Computed values

| Formula | Space group | Case | Theory | Remark | Valence band maximum below the vacuum level [eV] | lab value |
|---|---|---|---|---|---|---|
| Al3P2As | P3m1 | (11-20) surface, 7.8 Å film | PBEsol | - | 5.62 | - |
| trigonal Se1 Te1 W1 | P-3m1, trigonal | 2D sheet, 1 layer | LDA | doubtful | 5.53 | - |
| 3R-MoS2 | - | 2D sheet, 2 layers | LDA | doubtful | 5.65 | MoS2 (2H monolayer, P63/mmc): ionisation energy = 6.02 eV (monolayer, UPS) |
| rutile (TiO2) | - | (110)-oriented surface, 9.7 Å film | LDA | - | 7.75 | ionisation energy = 8 eV ((110) face) |
| ordered Sn0.5Ge0.5C | - | 2D sheet | PBE | - | 4.70 | - |
| Bi2S3 | - | sheet | r²SCAN | - | 6.14 | - |
| trigonal C1 Ge2 Sn3(11-20) | P3m1, trigonal | 4.1 Å film | r²SCAN | - | 4.70 | - |
| SnGe2Se3 | P3m1 | (11-20) surface, 4.0 Å film | PBE | - | 4.78 | - |